Calculated properties

crystal & symmetry & system & experiment & method & remark & result \\
\hline
MnFe2Al & I4/mmm, No. 139 & - & MnFe2Al (Fm-3m): saturation moment per atom = 0.395 μB (magnetization) & optB86b-vdW & - & net moment 0.00 μB/atom \\
Zr2S3Se & Fmm2, No. 42 & - & - & r2SCAN+D3(BJ) & - & elastic Debye temperature 296.2 K \\
BaTi2O5 & Pnma, No. 62 & - & BaTi2O5 (C2): volume = 12.70 Å³/atom (293 K, diffraction) & DFT-PBEsol & - & volume 13.5 Å³/atom \\
C7H8N4Te & P21, No. 4 & -3% biaxial strain in the (010) plane & - & HSE06+D3 & - & lattice constant a 4.401 Å; lattice constant b 5.921 Å; lattice constant c 16.94 Å; density 2.076 g/cm³; mean distance to the nearest neighbour 1.206 Å; shortest distance from C to its first shell of neighbours 1.080 Å \\
ZrIrSi & Pnma, No. 62 & - & a = 6.557, b = 3.942, c = 7.413 Å (orthorhombic Co2Si-type, Pnma setting, powder X-ray diffraction, on the paper's own axes) & DFT (r2SCAN) & - & density 10.75 g/cm³; mean distance to the nearest neighbour 2.566 Å; lattice constant a 6.568 Å; lattice constant b 3.962 Å; lattice constant c 7.395 Å; shortest distance from Ir to another atom 2.445 Å \\
C2H7N3O2 & P-1, No. 2 & +1.2% biaxial strain in the (010) plane & - & r2SCAN+D3(BJ) & - & energy relative to the unstrained cell 0.187 meV/atom; mean in-plane stress, positive in tension 0.354 GPa \\
Ga5AsSb4 & I-4, No. 82 & - & - & SevenNet-0+D3(BJ) (machine-learned potential) & - & elastic constant C44 20.85 GPa; Poisson's ratio (Hill average) 0.346; Vickers hardness (empirical estimate) 2.576 GPa; longitudinal speed of sound in a polycrystal 3.622 km/s; transverse speed of sound in a polycrystal 1.760 km/s; elastic Debye temperature 195.2 K \\
LiAuSe & Cmcm, No. 63 & - & - & DFT (LDA) & doubtful: it relaxed to a cell whose proportions differ from the given one's by over 8% & hole mass (harmonic mean over directions) 0.388 m_e \\
BiTe & Fm-3m, No. 225 & +1.5% biaxial strain in the (001) plane & unstrained BiTe (Fm-3m): volume = 33.85 Å³/atom (diffraction) & OFR2 & - & volume 33.5 Å³/atom \\
CoPtNi2Si5 & Imm2, No. 44 & +4.5% biaxial strain in the (001) plane & - & DFT (r2SCAN) & - & density of states within about 0.2 eV of the Fermi level 0.394 states/eV per atom; mean in-plane stress, positive in tension 7.491 GPa \\
Li3CuF6 & R3, No. 146 & - & - & DFT-PBEsol & - & energy of formation -2.35 eV/atom \\
TaMoCN & R-3m & - & - & DFT-PBEsol & - & density of states within about 0.2 eV of the Fermi level 0.411 states/eV per atom \\